DFT results

hexagonal PtSb3Sc5 (space group P63/mcm); MACE-MPA-0 (machine-learned potential); frequency of the lowest Γ-point optical mode (negative values denote imaginary frequencies): 40.88 1/cm
tetragonal AlLaTe3 (space group I-4m2); DFT-PBEsol; frequency of the lowest Γ-point optical mode (negative values denote imaginary frequencies): 14.66 1/cm
tetragonal CaO6Sn2Sr (space group P4/mmm), P = 12 GPa; DFT-PBEsol; frequency of the lowest Γ-point optical mode (negative values denote imaginary frequencies): -225.3 1/cm
MoNi (space group P4/mmm), -0.8% biaxial strain in the (001) plane; MACE-MPA-0 (machine-learned potential); frequency of the lowest Γ-point optical mode (negative values denote imaginary frequencies): 100.6 1/cm
MnP-type NiSi; DFT (r2SCAN); frequency of the lowest Γ-point optical mode (negative values denote imaginary frequencies): 158.9 1/cm
KMgYN2 (space group P-4m2), at 1 GPa; DFT-PBEsol; frequency of the lowest Γ-point optical mode (negative values denote imaginary frequencies): 51.64 1/cm; orientationally averaged electronic relative permittivity ε_r,∞: 4.886; directionally averaged long-wavelength refractive index: 2.210
rhombohedral Bi3Sb (space group R3m); PBEsol+D3(BJ); frequency of the lowest Γ-point optical mode (negative values denote imaginary frequencies): 58.76 1/cm
BiSb3Se3Te3 (space group R3m); PET-OMAD-S+D3(BJ) (machine-learned potential); frequency of the lowest Γ-point optical mode (negative values denote imaginary frequencies): 26.45 1/cm
hcp Ir; DFT-PBEsol; frequency of the lowest Γ-point optical mode (negative values denote imaginary frequencies): 123.4 1/cm
FINi, sheet; WC; frequency of the lowest Γ-point optical mode (negative values denote imaginary frequencies): 125.1 1/cm
BiSbTe3, sheet; PET-OMAD-S (machine-learned potential); frequency of the lowest Γ-point optical mode (negative values denote imaginary frequencies): 40.58 1/cm
cubic BN (space group F-43m), +1.5% (111) biaxial strain; DFT-PBEsol; frequency of the lowest Γ-point optical mode (negative values denote imaginary frequencies): 995.6 1/cm; orientationally averaged electronic relative permittivity ε_r,∞: 4.653; directionally averaged long-wavelength refractive index: 2.157; optical anisotropy Δn (n_e − n_o): -0.025; vs experiment: unstrained BN (F-43m): electronic permittivity 4.46; unstrained BN (cubic (zincblende), F-43m): refractive index 2.117 (at 589 nm, 300 K); unstrained BN (hexagonal layered (hBN), P63/mmc): size of the birefringence 0.9 (single crystal, at 250 nm, optically negative, imaging spectroscopic ellipsometry)
tetragonal C2La; DFT-PBE; frequency of the lowest Γ-point optical mode (negative values denote imaginary frequencies): 271.9 1/cm
hexagonal Rb2S (space group P63/mmc), at the lattice parameters of K2S; DFT-PBEsol; frequency of the lowest Γ-point optical mode (negative values denote imaginary frequencies): 52.28 1/cm; orientationally averaged electronic relative permittivity ε_r,∞: 4.087
ZrRuSi2 (space group P4/mmm); PET-OMat-S (machine-learned potential); frequency of the lowest Γ-point optical mode (negative values denote imaginary frequencies): -91.23 1/cm
cubic AuCl6Tl2Y (space group Fm-3m); DFT-PBE; frequency of the lowest Γ-point optical mode (negative values denote imaginary frequencies): -63.75 1/cm; orientationally averaged electronic relative permittivity ε_r,∞: 3.964; directionally averaged long-wavelength refractive index: 1.991; optical anisotropy Δn (n_e − n_o): 0.000
orthorhombic Ag5In (space group Pmm2); PET-OMat-S (machine-learned potential); frequency of the lowest Γ-point optical mode (negative values denote imaginary frequencies): 24.43 1/cm
orthorhombic BInN2 (space group Pmn21); MACE-MPA-0+D3(BJ) (machine-learned potential); frequency of the lowest Γ-point optical mode (negative values denote imaginary frequencies): 89.13 1/cm
rhombohedral CdSSnTe (space group R3m); DFT-PBE; frequency of the lowest Γ-point optical mode (negative values denote imaginary frequencies): 51.65 1/cm
orthorhombic Si3Sn (space group Fmm2), -1.5% (010) biaxial strain; GFN1-xTB (tight binding); frequency of the lowest Γ-point optical mode (negative values denote imaginary frequencies): 68.47 1/cm
Sc2PCl3 (space group P4/mmm); MACE-MPA-0 (machine-learned potential); frequency of the lowest Γ-point optical mode (negative values denote imaginary frequencies): -60.17 1/cm
orthorhombic Cd2SSe (space group Pmn21), +0.5% (001) biaxial strain; DFT-PBE; frequency of the lowest Γ-point optical mode (negative values denote imaginary frequencies): 38.45 1/cm
tetragonal AsFSr2 (space group P4/mmm), (001) biaxial strain, ε_∥ = -3%, ε_⊥ = 0; SevenNet-l3i5 (machine-learned potential); frequency of the lowest Γ-point optical mode (negative values denote imaginary frequencies): 34.96 1/cm
rhombohedral CoFe2Ni2 (space group R3m); EAM (force field); frequency of the lowest Γ-point optical mode (negative values denote imaginary frequencies): 69.76 1/cm
tetragonal PtY2Zn (space group P4/mmm), -0.5% (001) biaxial strain; DFT-PBEsol; frequency of the lowest Γ-point optical mode (negative values denote imaginary frequencies): 87.63 1/cm
inverse perovskite InLa3N, P = 1 GPa; DFT-PBE; frequency of the lowest Γ-point optical mode (negative values denote imaginary frequencies): 80.62 1/cm
cubic Cs3Sb (space group Fm-3m), uniaxial [110] strain of +2.4%; DFT-PBEsol; frequency of the lowest Γ-point optical mode (negative values denote imaginary frequencies): 36.08 1/cm
cubic IrNbRu2 (space group Fm-3m); SevenNet-0 (machine-learned potential); frequency of the lowest Γ-point optical mode (negative values denote imaginary frequencies): 97.36 1/cm
orthorhombic HfN2Sn (space group Ima2); PET-OMAD-S (machine-learned potential); frequency of the lowest Γ-point optical mode (negative values denote imaginary frequencies): 60.93 1/cm
trigonal AlGa2P2Sb (space group P3m1); DFT-PBE; frequency of the lowest Γ-point optical mode (negative values denote imaginary frequencies): 51.41 1/cm
trigonal LaO3Y (space group P3m1), +1% (0001) biaxial strain; PET-MAD-S 1.6 (machine-learned potential); frequency of the lowest Γ-point optical mode (negative values denote imaginary frequencies): 105.1 1/cm
Mn6O (space group P-31m); CHGNet 0.3.0 (machine-learned potential) (remark: doubtful: it relaxed to a cell whose proportions differ from the given one's by over 8%); frequency of the lowest Γ-point optical mode (negative values denote imaginary frequencies): 24.09 1/cm